{"compound": "β-GaSe", "space_group": "P6_3/mmc, No. 194", "method": "rev-vdW-DF2", "average volume per atom [Å^3/atom]": 25.1, "measured": "volume = 24.24 Å³/atom (diffraction)"}
{"compound": "B4 Ce1 Ni1", "space_group": "I4/mmm, No. 139", "method": "r2SCAN", "average volume per atom [Å^3/atom]": 10.3}
{"compound": "Na2SnSe3", "space_group": "Cc", "method": "r2SCAN+rVV10", "average volume per atom [Å^3/atom]": 30.0}
{"compound": "N3 Y4 Zn1", "space_group": "P6_3/mmc, No. 194", "method": "r2SCAN", "average volume per atom [Å^3/atom]": 17.2}
{"compound": "Ba3 Cr2 Mo1 O9", "space_group": "P6_3/mmc, No. 194", "method": "r2SCAN", "average volume per atom [Å^3/atom]": 13.1}
{"compound": "Hf1 O2", "space_group": "P-43m, No. 215", "system": "spin polarization neglected", "method": "r2SCAN0", "average volume per atom [Å^3/atom]": 10.8, "measured": "Hf1 O2 (P21/c): volume = 11.53 Å³/atom (diffraction)"}
{"compound": "S2 Sb1 Y4", "space_group": "Cmcm, No. 63", "method": "r2SCAN", "average volume per atom [Å^3/atom]": 24.8}
{"compound": "Sc5Sn2Bi2", "space_group": "Cmce", "method": "r2SCAN+rVV10", "average volume per atom [Å^3/atom]": 24.5}